Calculated properties

compound  symmetry  system  functional  remark  calculated min. direct gap [eV]  experiment
CuAu-ordered AlGaAs2  P-4m2  -1% uniaxial strain along [100]  DFT-HSE06  -  2.019  -
trigonal MgHgZnTe3  P3m1, #156  (0001) in-plane biaxial strain of -4.5%, no out-of-plane cell relaxation  DFT-PBEsol  -  0.438  -
cubic In2Ge2O7  -  uniaxial strain ε = +2.4% along [111]  MS2  -  1.338  unstrained In2Ge2O7 (C2/m): band gap = 4.43 eV
monoclinic Sc2GaAlO6  Cm, #8  -  DFT (LDA)  -  4.097  -
tetragonal HfZr3S8  P-42m, #111  at 3 GPa  HSE06@PBE  -  2.063  -
cubic Mg3ZnO4  Pm-3m, #221  -  DFT-r2SCAN  -  4.288  -
2H-ScCuO2  P63/mmc  +1.2% biaxial strain in the (10-10) plane  B3LYP  -  4.124  unstrained ScCuO2 (3-layer polytype, R-3m): optical gap = 3.88 eV (powder, UV-vis absorption spectra)
polar orthorhombic ZrO2  -  uniaxial strain ε = +0.75% along [001]  PBE0@PBE  -  6.728  unstrained ZrO2 (monoclinic, P21/c): smallest direct gap = 5.3 eV (electron energy loss spectroscopy)
orthorhombic CdIn2O4  Imma, #74  (001) plane strained biaxially by -0.75%  DFT-PBE  doubtful: the gap is so narrow that the bands may be crossed or inverted  0.061  -
hexagonal NaTlO  P6_3mc, #186  (0001) plane strained biaxially by -0.5%  PBE0@PBE  -  3.358  -
orthorhombic CsAgCl2  -  -  optB88-vdW  -  2.573  -
BiScSeTe2  -  atomically thin sheet  HSE03  -  1.431  -
trigonal Mg4GeSiO8  P3m1, #156  -  HSE06@PBE  -  5.824  -
rhombohedral InScO3  R32, #155  constrained to the InGaO3 lattice  WC  -  3.440  -
orthorhombic BaBr2  -  -  HSE06@PBE  -  5.345  -
monoclinic GeSiO4  C2, #5  (001) plane strained biaxially by +0.8%  HSE06@PBE  -  6.447  -
In4TeSeS2  -  atomically thin sheet  B3LYP+D3(BJ)-ATM  -  2.347  -
cubic RbO4Cl  F-43m, #216  -  DFT-HSE06  -  6.927  -
monoclinic ScAlIn2N4  P2/m, #10  (001) plane strained biaxially by -1%  GLLB-SC  -  2.443  -
CdSnP2 chalcopyrite  -  -  HSE06@PBE  -  1.046  band gap = 1.17 eV (chalcopyrite, direct, lowest interband transition A)
orthorhombic Li2AgCl3  Immm, #71  (100) in-plane biaxial strain of +2.4%, no out-of-plane cell relaxation  DFT-PBEsol  -  3.306  -
rhombohedral ZnCdTe2  R3m, #160  -  HSE06@PBE  -  1.361  -
HfSnS4  P3m1  +2% biaxial strain in the (0001) plane  GW (G0W0 from LDA)  -  2.571  -
tetragonal SrPbSn2O6  I-42m, #121  uniaxially strained by +2% along [001], zero transverse strain  DFT-PBE  -  1.571  -